Calculated properties

- Rb₂Sn₂O₃ [R3̄m], under biaxial strain of +1% in the (0001) plane: HSE06@PBE computed electronic band gap 1.9 eV
- RuPtNiAl₃ [P4mm]: MACE-MPA-0 (machine-learned potential) (remark: without LO-TO splitting) highest phonon wavenumber at q = 0 (without LO–TO splitting) 354 cm^-1
- Ba₂ZrSnO₆ [Fm3̄m]: SevenNet-l3i5 (machine-learned potential) atomic volume 15 Å³ per atom
- Si3CGe2 [Imm2], +3% biaxial strain in the (001) plane: PBE+SOC D(E) averaged from about 0.2 eV below to about 0.2 eV above E_F 0.076 states/eV per atom
- La₂CuAl [P4/mmm], -1.5% strain along the [001] axis, no transverse cell relaxation: PET-OMAD-S (machine-learned potential) (remark: doubtful: it relaxed to a cell whose proportions differ from the given one's by over 8%) energy difference ΔE with respect to the unstrained lattice 1.403 meV/atom, axial stress under uniaxial loading (tensile positive) -1.282 GPa
- Ag₅CuSn₂ [Pmm2], under biaxial strain of -3% in the (100) plane: GGA-PBEsol maximum first-shell Sn–neighbour separation r_max 2.956 Å, strain perpendicular to the (100) plane 3.661 %
- t-ZrO₂, under biaxial strain of +2.4% in the (001) plane: SevenNet-l3i5 (machine-learned potential) atomic volume 12 Å³ per atom [lab value: unstrained ZrO2 (P42/nmc): volume 11.13 Å³/atom (diffraction)]
- RuZrTiN3 [P3m1], on the lattice of HfZrTiN3: GGA-PBEsol avg. NN distance r_NN 2.119 Å, Ru-site bond length averaged over the 6 nearest neighbours 2.208 Å
- BaSrAs [Imm2]: GGA-PBE formation enthalpy -0.8 eV/atom
- CsAgF3 [I4/mcm]: r²SCAN unit-cell edge length a 6.334 Å, length of lattice vector c 8.721 Å, crystallographic density D_x 5.652 g/cm3, avg. NN distance r_NN 2.322 Å, d_min(Cs–first shell) 3.129 Å, maximum first-shell Cs–neighbour separation r_max 3.167 Å [lab value: a = 6.489, c = 8.52 Å (powder, X-ray diffraction)]
- Fe₃Co₂Pt [P3̄m1]: MACE-MPA-0 (machine-learned potential) polycrystalline shear modulus in the Voigt-Reuss-Hill approximation 64.78 GPa, E_VRH 176.4 GPa, stiffness matrix element C11 347.2 GPa, stiffness matrix element C12 159.1 GPa, stiffness matrix element C13 124.9 GPa, stiffness matrix element C33 395.9 GPa
- GeSi₇ [Pmm2]: GGA-PBE (remark: without LO-TO splitting) highest phonon wavenumber at q = 0 (without LO–TO splitting) 494 cm^-1
- Cr₂MoO₉ [Cmmm]: MACE-MPA-0 (machine-learned potential) (remark: without LO-TO splitting) highest phonon wavenumber at q = 0 (without LO–TO splitting) 689 cm^-1
- PbAl₂ZrO₆ [R32]: SevenNet-l3i5 (machine-learned potential) (remark: without LO-TO splitting) highest phonon wavenumber at q = 0 (without LO–TO splitting) 740 cm^-1
- rhombohedral Sb, under biaxial strain of +1% in the (0001) plane: SCAN energy difference ΔE with respect to the unstrained lattice 1.995 meV/atom, mean in-plane stress (negative in compression) 1.056 GPa
- chalcopyrite CuInSe₂, under biaxial strain of -1.5% in the (001) plane: PET-OMat-S+D3(BJ) (machine-learned potential) atomic volume 24 Å³ per atom [lab value: unstrained CuInSe2 (I-42d): volume 24.30 Å³/atom (293 K, diffraction)]